{"formula": "A-type Y2O3", "sg": "P-3m1", "case": "(0001) surface, 11.6 Å film", "xc": "DFT (LDA)", "IP [eV]": 6.68}
{"formula": "In2BAs3", "sg": "P3m1", "case": "(11-20) surface, 8.1 Å film", "xc": "PBE+D3(BJ)", "IP [eV]": 4.73}
{"formula": "BP", "case": "sheet", "xc": "DFT-PBEsol", "IP [eV]": 5.17}
{"formula": "(10-10)-oriented gallium nitride surface", "case": "film thickness 5.5 Å", "xc": "DFT (LDA)", "IP [eV]": 6.10, "observed": "GaN (P63mc): ionisation energy = 7.5 eV (p-type; sum of electron affinity and band gap)"}
{"formula": "Pb2SnTiO6", "sg": "I4/m", "case": "(100) surface, 5.7 Å film", "xc": "DFT-PBEsol", "IP [eV]": 4.45}
{"formula": "CrIBr2", "case": "sheet", "xc": "DFT (r2SCAN)", "IP [eV]": 6.48}
{"formula": "Janus SnSSe", "sg": "P3m1", "case": "sheet, 3 layers", "xc": "DFT (LDA)", "remark": "doubtful", "IP [eV]": 6.57}
{"formula": "Ca3H2I4", "sg": "I4/mmm", "case": "(100) surface, 17.9 Å film", "xc": "DFT-PBEsol", "IP [eV]": 6.14}
{"formula": "(001)-oriented anatase hafnium oxide surface", "case": "film thickness 10.6 Å", "xc": "hybrid DFT (HSE06)", "IP [eV]": 6.94}
{"formula": "(11-20)-oriented CsLaNF surface", "sg": "R3m", "case": "film thickness 3.9 Å", "xc": "RPBE", "IP [eV]": 1.59}
{"formula": "(11-20)-oriented GaAlNAs surface", "sg": "R3m", "case": "film thickness 3.5 Å", "xc": "DFT-PBEsol", "IP [eV]": 5.50}
{"formula": "(110)-oriented α-copper indium diselenide surface", "case": "film thickness 8.2 Å", "xc": "DFT-PBEsol", "IP [eV]": 5.04, "observed": "CuInSe2 (I-42d): ionisation energy = 5.65 eV (single crystal, (011) face, photoelectron spectroscopy)"}
{"formula": "low quartz (silica)", "case": "(0001) surface plane, film thickness 7.3 Å", "xc": "HSE06@PBE", "IP [eV]": 9.87, "observed": "SiO2 (amorphous): ionisation energy = 9.4 eV"}
{"formula": "PbSn3O8", "sg": "Cmmm", "case": "(010) surface, 10.3 Å film", "xc": "r²SCAN+D3(BJ)", "IP [eV]": 7.49}
{"formula": "(010)-oriented Sn4GeS3Te2 surface", "sg": "R3m", "case": "film thickness 8.3 Å", "xc": "DFT-PBEsol", "IP [eV]": 4.62}
{"formula": "(10-10)-oriented w-boron nitride surface", "sg": "P6_3mc", "case": "film thickness 19.9 Å", "xc": "HSE06@PBE", "IP [eV]": 7.26}
{"formula": "ScGaS3", "sg": "P3m1", "case": "sheet, 1 layer", "xc": "TPSS", "remark": "doubtful", "IP [eV]": 5.04}
{"formula": "(0001)-oriented hexagonal germanium dioxide surface", "case": "film thickness 7.6 Å", "xc": "hybrid DFT (HSE06)", "IP [eV]": 9.54}
{"formula": "KCuS2", "sg": "Cmcm", "case": "(100) surface, 13.5 Å film", "xc": "DFT-PBEsol", "IP [eV]": 4.71}
{"formula": "(11-20)-oriented Ga2AlP2As surface", "sg": "P3m1", "case": "film thickness 5.9 Å", "xc": "DFT-PBEsol", "IP [eV]": 5.38}
{"formula": "ordered MoS1.5Se0.5", "sg": "Cm", "case": "two-dimensional crystal, 2 ML", "xc": "DFT (LDA)", "remark": "doubtful", "IP [eV]": 5.83}
{"formula": "SnPtSSe3", "sg": "Pm", "case": "two-dimensional crystal, 2 ML", "xc": "DFT (LDA)", "remark": "doubtful", "IP [eV]": 5.43}
{"formula": "(110)-oriented β-lutetium pyrosilicate surface", "case": "film thickness 15.9 Å", "xc": "PBE0@PBE", "IP [eV]": 8.46}
{"formula": "(010)-oriented KNa2Cl3 surface", "sg": "Immm", "case": "film thickness 11.8 Å", "xc": "WC", "IP [eV]": 6.17}